## glaserite-type K3NaSe2O8 [P-3m1], -1.5% uniaxial strain along [1-100]
r²SCAN results
volume: 15.6 Å³/atom
measured: unstrained K3NaSe2O8 (P-3m1): volume 16.29 Å³/atom (diffraction)

## cooperite (platinous sulfide), +1.5% biaxial strain in the (001) plane
PET-MAD-S 1.6 (machine-learned potential) results
remark: without LO-TO splitting
highest zone-center phonon frequency: 476 cm-1

## MgHg3S2Te2 [P3m1]
PBE results
remark: doubtful
shear modulus (Hill average): 12.09 GPa
Young's modulus (Hill average): 32.99 GPa
elastic constant C11: 55.31 GPa
elastic constant C12: 36.07 GPa
elastic constant C13: 27.64 GPa
elastic constant C33: 71.74 GPa

## ordered Cd0.5Zn0.5Te [R3m]
PBEsol results
lattice constant a: 4.433 Å
lattice constant c: 21.87 Å
density: 5.796 g/cm³
mean distance to the nearest neighbour: 2.677 Å

## Al2 Ba1 O6 Ti1 [P4/mmm]
r²SCAN results
calculated band gap: 0.59 eV

## cubic perovskite barium titanium oxide
PBE results
highest zone-centre vibration of the computed cell: 706.5 cm⁻¹

## zinc-blende InSb [F-43m]
SevenNet-0 (machine-learned potential) results
energy relative to the rocksalt structure: -105.1 meV/atom

## Ba2SnGeS4, sheet
PBE results
remark: doubtful: it includes the strain energy of another functional's geometry
formation energy: -1.08 eV/atom